Computed values

1. HfZrSe3Te, sheet, +1% biaxial strain in its plane: DFT-PBEsol strain-induced change in total energy 1.704 meV atom⁻¹, average in-plane stress σ_2D (+ tensile, − compressive) 0.693 N/m
2. Ni4GeSi3 (Pmc2_1): SevenNet-0 (machine-learned potential) bulk modulus 156 GPa
3. HfZrO4 (Pc): DFT-r2SCAN hole effective mass (harmonic mean over directions) 1.827 m_0
4. Pt3Ga2Sb2 (C2/m): PET-OMat-S (machine-learned potential) formation energy from the elements -0.48 eV per atom
5. BaSb2O6 (P-31m), +2.4% biaxial strain in the (0001) plane, other dimensions held: DFT-PBE (remark: without LO-TO splitting) ω_max(Γ) 597 cm^-1
6. Ge5SnSiC5 (Pm), -0.5% uniaxial strain parallel to [010]: MACE-MPA-0 (machine-learned potential) strain-induced change in total energy 0.131 meV atom⁻¹, uniaxial tensile stress (negative in compression) -0.610 GPa
7. Ga4Al2P3Bi3 (P-4m2): DFT-PBE formation energy from the elements -0.11 eV per atom
8. rock-salt HgS (Fm-3m): DFT-PBE average volume per atom 21.7 Å³/atom [expt.: HgS (F-43m): volume = 25.05 Å³/atom (diffraction)]
9. MgCdS2 (P3m1), -1% uniaxial strain parallel to [11-20]: LAK calculated lowest direct bandgap 2.885 eV
10. Hf2Se3Te (Pm): PBE+D3(BJ) density 7.833 g/cm3, mean nearest-neighbour distance 2.697 Å
11. In3Ga2N5 (C2/m): PET-MAD-S 1.6 (machine-learned potential) Voigt–Reuss–Hill shear modulus 99.38 GPa, VRH-averaged elastic modulus E 256.8 GPa, polycrystalline Poisson's ratio ν (Hill average) 0.292, v_L (polycrystal) 6.462 km/s, polycrystalline transverse sound velocity 3.503 km/s, θ_D from elastic constants 517.7 K
12. Ga2BAsSb2 (Imm2): PET-OMat-S (machine-learned potential) average volume per atom 23.8 Å³/atom
13. θ-Al2O3 (C2/m): DFT-PBEsol (remark: without LO-TO splitting) ω_max(Γ) 819 cm^-1 [expt.: Al2O3 (corundum, R-3c): highest zone-centre phonon = 751 cm⁻¹ (ceramic, Raman backscattering)]
14. Ge5Si9 (C2), biaxial ε_∥ = +0.8%, (001) plane: DFT-PBE first-shell Si bond distance (max.) 2.447 Å, strain along the (001) plane normal -0.449 %
15. AgCu5Sn2 (Pm), +0.5% biaxial strain in the (001) plane: SevenNet-0 (machine-learned potential) strain-induced change in total energy 0.232 meV atom⁻¹, direction-averaged in-plane stress σ_ip (positive for tension) 0.493 GPa
16. CdZnSe2 (R3m), biaxial ε_∥ = +1%, (0001) plane: vdW-DF-cx wavenumber of the lowest-lying optical phonon at the Brillouin zone centre (negative if imaginary) 37.32 cm^-1